DFT results

In experiments on LuTaO4 (P2/c), the volume is 11.92 Å³/atom (diffraction).
Task: estimate the HSE06 result for M-type LuTaO4.
Answer: cell volume per atom 11.9 A^3/atom

Task: estimate the HSE06 result for Ba2NCl (R-3m).
Answer: cell volume per atom 27.7 A^3/atom

Q: What does PBE give for Li4BO2I3 (C2)?
A: The cell volume per atom is 25.2 A^3/atom.

Task: estimate the r2SCAN result for MnRuRhP (P4/nmm).
Answer: cell volume per atom 13.0 A^3/atom

Task: estimate the PBE result for ordered Na0.25Li0.75Cl (Pm-3m).
Answer: cell volume per atom 18.8 A^3/atom

Task: estimate the r²SCAN+U result for CaMn2F6 (I4/mmm).
Answer: cell volume per atom 12.2 A^3/atom

Q: What does r2SCAN give for MgGeF6 (R-3)?
A: The cell volume per atom is 11.9 A^3/atom.

Task: estimate the PBE result for Na3AlN2 (Ibam).
Answer: cell volume per atom 14.5 A^3/atom